First-principles data

Within LDA, AuAs [No. 164] (remark: doubtful) is found to have an average vF of 7.930 10⁵ m/s.
Within HSE06, CaMgLa2 [Pmm2] is found to have an enthalpy of formation of 0.0 eV per atom.
Cu2HgSiS2Se2 [No. 42] was studied in PBEsol, where its average electron effective mass equals 0.10 m_0.
Within r2SCAN, Nb2V3Al [No. 166] (-1.2% biaxial strain in the (11-20) plane) is found to have a frequency of the lowest Γ-point optical mode (negative values denote imaginary frequencies) of 141.2 cm-1.
LaCoH6 [No. 166] (-1.5% biaxial strain in the (0001) plane, other dimensions held) was studied in r2SCAN, where its frequency of the lowest Γ-point optical mode (negative values denote imaginary frequencies) equals 109.6 cm-1, its direction-averaged optical dielectric constant equals 6.602, its polarization-averaged long-wavelength refractive index equals 2.569 and its double refraction (ne − no) equals 0.048.
Ca4TaNbN6 [C2] was studied in HSE06 (remark: without LO-TO splitting), where its maximum zone-center phonon frequency (no LO-TO splitting) equals 787 cm-1.
Nb6WAl [No. 65] was studied in PBEsol, where its θD from the mean sound velocity equals 344.9 K.
RbSrCO3F [P-6m2] was studied in r²SCAN+D3(BJ)-ATM, where its average volume per atom equals 16 Å³ per atom. Experimentally, it has a volume of 16.65 Å³/atom (293 K, diffraction).